Calculations on C₃H₇NO₂ in P1̄, triclinic with HSE06+D3 yield a unit-cell edge length a of 4.978 Å, a cell length b of 6.891 Å, a mass per unit volume of 1.265 g/cm³, a mean nearest-neighbour distance of 1.114 Å, a minimum first-shell distance around H of 1.012 Å and a maximum first-shell H–neighbour separation r_max of 1.092 Å. With HSE06+D3, we obtain for C₄H₂₀Cl₆Ir₂O₆ in P1̄, triclinic (uniaxial strain ε = +1.5% along [100]) a unit-cell edge length a of 7.233 Å, a cell length b of 7.420 Å, a cell length c of 8.546 Å, a mass per unit volume of 2.977 g/cm³, a mean nearest-neighbour distance of 1.286 Å and a minimum first-shell distance around C of 1.080 Å. Experimentally, C4H20Cl6Ir2O6 (P-1) has a = 7.144, b = 7.488, c = 8.636 Å (single crystal, 100 K, single-crystal X-ray diffraction, on the paper's own axes). With DFT (r2SCAN), we obtain for Sr₂W₃O₈ in C2/m, monoclinic (-3.6% biaxial strain parallel to (010)) a unit-cell edge length a of 11.88 Å, a cell length b of 6.045 Å, a cell length c of 4.777 Å, a mass per unit volume of 8.530 g/cm³, a mean nearest-neighbour distance of 2.064 Å and a minimum first-shell distance around W of 1.993 Å. With DFT (r2SCAN), we obtain for LaYMnRh₂ in Pmmm, orthorhombic a unit-cell edge length a of 4.199 Å, a cell length b of 5.963 Å, a cell length c of 8.534 Å, a mass per unit volume of 7.593 g/cm³ and a mean nearest-neighbour distance of 2.759 Å. Calculations on HgInTeI in P3m1, trigonal (-0.8% biaxial strain parallel to (0001)) with HSE06+D3 yield a unit-cell edge length a of 4.303 Å, a cell length c of 9.240 Å, a mass per unit volume of 6.388 g/cm³, a mean nearest-neighbour distance of 2.793 Å, a minimum first-shell distance around In of 2.668 Å and a maximum first-shell In–neighbour separation r_max of 2.829 Å. With DFT (r2SCAN), we obtain for V5S8 in C2/m a unit-cell edge length a of 11.27 Å, a cell length b of 6.927 Å, a cell length c of 8.006 Å, a mass per unit volume of 3.729 g/cm³, a mean nearest-neighbour distance of 2.366 Å and a β (conventional cell) of 133.2 °. As measured, it has b = 6.65 Å (powder X-ray diffraction, on the paper's own axes) and a density of 3.9 g/cm³ (single crystal, F2/m setting, measured density). With DFT (r2SCAN), we obtain for La₂Ir₃RhGe₄ in P4̄m2, tetragonal (external pressure of 10 GPa) a unit-cell edge length a of 4.214 Å, a cell length c of 9.968 Å, a mass per unit volume of 11.71 g/cm³, a mean nearest-neighbour distance of 2.592 Å, a minimum first-shell distance around Ir of 2.415 Å and a maximum first-shell Ir–neighbour separation r_max of 2.468 Å. Calculations on HgCd₃S₃Te in R3m, rhombohedral with DFT (r2SCAN) yield a unit-cell edge length a of 4.280 Å, a cell length c of 42.08 Å, a mass per unit volume of 5.684 g/cm³ and a mean nearest-neighbour distance of 2.585 Å. With DFT-PBEsol, we obtain for dimolybdenum carbide in Pnma, orthorhombic a unit-cell edge length a of 10.40 Å, a cell length b of 3.022 Å, a cell length c of 4.644 Å, a mass per unit volume of 9.279 g/cm³ and a mean nearest-neighbour distance of 2.096 Å. Experimentally, Mo2C (hexagonal close-packed L'3, P63/mmc) has a density of 9.18 g/cm³ (293 K, experimental). Calculations on Hg3Zn4Te7 in R3m (R3m order with 43% unlike pairs) with DFT (r2SCAN) yield a unit-cell edge length a of 4.458 Å, a cell length c of 76.75 Å, a mass per unit volume of 6.623 g/cm³ and a mean nearest-neighbour distance of 2.689 Å. Calculations on Sc₂TaCo in Imm2, orthorhombic with DFT (r2SCAN) yield a unit-cell edge length a of 3.215 Å, a cell length b of 4.738 Å, a cell length c of 9.540 Å, a mass per unit volume of 7.536 g/cm³, a mean nearest-neighbour distance of 2.604 Å and a minimum first-shell distance around Co of 2.434 Å. Calculations on ZrTiO4 in I41md (at 9 GPa) with DFT-PBEsol yield a unit-cell edge length a of 6.578 Å, a cell length c of 6.148 Å, a mass per unit volume of 5.070 g/cm³, a mean nearest-neighbour distance of 1.944 Å, a minimum first-shell distance around Zr of 2.029 Å and a maximum first-shell Zr–neighbour separation r_max of 2.080 Å. Experiment gives ZrTiO4 (orthorhombic, Pbcn) at ambient pressure a density of 5.15 g/cm³ (theoretical density from unit cell). With DFT (r2SCAN), we obtain for Ta₄SnC₂As in P6̄m2, hexagonal a unit-cell edge length a of 3.300 Å, a cell length c of 12.70 Å, a mass per unit volume of 13.06 g/cm³, a mean nearest-neighbour distance of 2.354 Å, a minimum first-shell distance around As of 2.648 Å and a maximum first-shell As–neighbour separation r_max of 2.648 Å. With DFT (r2SCAN), we obtain for Ga₃Al₂N₄P in R3m, rhombohedral (uniaxial strain ε = +1.2% along [0001]) a unit-cell edge length a of 3.252 Å, a cell length c of 41.24 Å, a mass per unit volume of 4.617 g/cm³, a mean nearest-neighbour distance of 1.967 Å, a minimum first-shell distance around Ga of 1.952 Å and a maximum first-shell Ga–neighbour separation r_max of 1.989 Å. With hybrid DFT (HSE06), we obtain for Rb₂PdSSe in Imm2, orthorhombic a unit-cell edge length a of 3.721 Å, a cell length b of 10.07 Å, a cell length c of 7.535 Å, a mass per unit volume of 4.568 g/cm³ and a mean nearest-neighbour distance of 2.815 Å. Calculations on hydrogen bromide phase III (-1.2% biaxial strain parallel to (001)) with r2SCAN+D3(BJ) (remark: doubtful) yield a unit-cell edge length a of 6.125 Å and a cell length c of 5.448 Å. Experiment gives HBr (Cmc21) a = 6.12, b = 5.44, c = 5.614 Å (diffraction, on the paper's own axes).